Calculated properties

At the MACE-MPA-0 (machine-learned potential) level, Zn on the Ni site (Zn(Ni)) in BaNi2Al9 [P6/mmm, No. 191] (1 in 4) shows a substitution energy of 2.49 eV.

According to r2SCAN+D3(BJ), a two-dimensional (2D) nanosheet of Hf3TiS2Se6 [C2, No. 5] (2 layers) has a cleavage energy of 0.39 J/m².

At the optB88-vdW level, a neutral missing Au atom (v(Au)) in Ba8Au2AgP [P2/m, No. 10] (24-atom cell, from the pure elements) (remark: doubtful: it includes the strain energy of another functional's geometry) shows a defect formation energy of 1.77 eV.

At the PBEsol level, Au3Ag4 [C2/m, No. 12] shows a volume of 17.2 Å³ per atom.

At the rVV10 level, a two-dimensional (2D) nanosheet of GeSiS3 [P21/c, No. 14] (1 layer) shows a calculated band gap of 2.28 eV.

According to HISS, the (100) surface of MgZr3N4 [I4/mmm] (9.0 Å film) has a calculated band gap of 0.00 eV.

At the LDA level, Cu2Hg4Al2TeSe7 [Pm, No. 6] (remark: doubtful: it includes the strain energy of another functional's geometry) shows an energy of mixing from CuHg2AlTe4 and CuHg2AlSe4 in the Pmn21 structure of 8.256 meV/atom.

At the SCAN+rVV10 level, an Ir4Cu(101) slab [I4/m, No. 87] (12.8 Å film) shows a work function of 5.06 eV.

According to r2SCAN+SOC, Ba2Ag2Cu2SeS3 [Cm, No. 8] has an energy of formation of -1.06 eV per atom.

According to HSE06, a two-dimensional (2D) nanosheet of germanium diiodide (GeI2) [P63mc, No. 186] (2 layers) has a calculated smallest direct gap of 2.918 eV and a hole mass (harmonic mean over directions) of 0.997 m_e. Measurements on bulk GeI2 (P-3m1) find a band gap of 2.59 eV (optical measurement).

At the r2SCAN+D3(BJ) level, a two-dimensional (2D) nanosheet of ScIn2Se4 [R-3m, No. 166] (1 layer) shows a mean distance to the nearest neighbour of 2.636 Å, a height between the outermost atoms of 10.55 Å and a lattice constant a of 4.037 Å.

At the MACE-MPA-0 (machine-learned potential) level, Sr2Zn2GeSn [P-6m2, No. 187] (remark: without LO-TO splitting) shows a top optical phonon of 195 cm⁻¹.